{"compound": "Mg₂S₃TeZn₂", "space_group": "No. 38", "method": "r2SCAN+D3(BJ)", "ε(0)": 8.0}
{"compound": "SnIrF6", "space_group": "R-3", "system": "on the lattice of PbIrF6", "method": "DFT-PBEsol", "lowest Γ-point phonon frequency excluding acoustic modes (imaginary reported as negative) [cm⁻¹]": 81.75}
{"compound": "Mo₄Nb₂Ti", "space_group": "No. 160", "method": "DFT-r2SCAN", "density [g/cm3]": 9.013, "mean nearest-neighbour distance [Å]": 2.717, "length of lattice vector a [Å]": 4.506, "cell parameter along the c axis [Å]": 19.41, "Ti-site bond length averaged over the 8 nearest neighbours [Å]": 2.783}
{"compound": "Sr2CrO2Cl2", "space_group": "I4/mmm", "method": "DFT-r2SCAN", "remark": "not the ground state", "density [g/cm3]": 4.298, "mean nearest-neighbour distance [Å]": 2.441, "length of lattice vector a [Å]": 4.037, "cell parameter along the c axis [Å]": 15.65, "Cr-site bond length averaged over the 4 nearest neighbours [Å]": 2.019}
{"compound": "HfTi3N4Br4", "space_group": "Pm", "method": "r2SCAN0+SOC", "calculated VBM–CBM gap [eV]": 2.47}
{"compound": "PtRhAl2", "space_group": "Fm-3m", "method": "AM05", "density of states within about 0.2 eV of the Fermi energy [states/eV per atom]": 0.638, "⟨vF⟩ [10⁵ m/s]": 4.854}
{"compound": "Al2NP", "space_group": "R3m", "system": "-2.4% biaxial strain in the (0001) plane", "method": "r2SCAN+rVV10", "volume per atom [Å^3/atom]": 14.4}
{"compound": "AuCoNSr₂", "space_group": "No. 123", "method": "DFT (LDA)", "density of states within about 0.2 eV of the Fermi energy [states/eV per atom]": 0.415}
{"compound": "Al₃As₂InN₂", "space_group": "No. 156", "method": "HSE12", "remark": "without LO-TO splitting", "highest optical phonon frequency at Γ [cm⁻¹]": 750}
{"compound": "CdS₂Zn", "space_group": "No. 160", "method": "DFT-HSE06", "calculated VBM–CBM gap [eV]": 2.39}
{"compound": "CdSnO3", "space_group": "Cmcm", "method": "N12", "lowest Γ-point phonon frequency excluding acoustic modes (imaginary reported as negative) [cm⁻¹]": 69.95}
{"compound": "BeGeN2", "space_group": "I-42d", "method": "DFT-r2SCAN", "bulk modulus B [GPa]": 207}
{"compound": "trigonal Se", "space_group": "P3121", "system": "-0.75% uniaxial strain along [1-100]", "method": "HSE06+D3", "calculated minimum direct band gap [eV]": 2.378, "measured": "unstrained Se (P3221): smallest direct gap 1.95 eV (at an unstated temperature)"}
{"compound": "Al₄AsP₃", "space_group": "No. 115", "system": "uniaxial strain ε = -1.6% along [100]", "method": "revTPSS", "calculated minimum direct band gap [eV]": 1.412}
{"compound": "FrAgCu2Se2", "space_group": "C2/m", "method": "DFT-PBEsol", "polycrystalline transverse sound velocity [km/s]": 1.227, "Debye temperature ΘD from the average sound velocity [K]": 130.1}
{"compound": "Ag2RuBr6", "space_group": "R-3", "method": "rVV10", "magnetic moment [μ_B/atom]": 0.22}